First-principles data

formula  space group  case  method  remark  computed bandgap energy [eV]  measured
LiBiSn2O6  R3, rhombohedral  -  HSE06@PBE  -  3.04  -
ordered W0.5Mo0.5Se2  C2/m, monoclinic  -  GFN1-xTB (tight binding)  -  1.26  W0.5Mo0.5Se2 (monolayer, P63/mmc): optical gap 1.57 eV (monolayer, 300 K, photoluminescence)
Li2SbAsO6  R-3, rhombohedral  R-3 ordering, 100% unlike pairs  HSE06  -  5.17  -
boron subphosphide  R-3m, rhombohedral  -  HSE06@PBE  -  3.21  band gap 3.35 eV
cubic strontium titanate  -  uniaxial strain ∥ [110]: +2%, transverse dimensions constant  HSE06  -  3.25  unstrained SrTiO3 (Pm-3m): band gap 3.2 eV (bulk)
ordered CsI0.5Br0.5  Fm-3m, cubic  -  GW (G₀W₀@PBE)  -  6.21  -
ordered InSb0.25As0.75  P3m1, trigonal  -  PBEsol0  -  0.72  -
NbSi3C2Ge2  Cmm2, orthorhombic  -  GFN1-xTB (tight binding)  doubtful: it relaxed to a cell whose proportions differ from the given one's by over 8%  0.00  -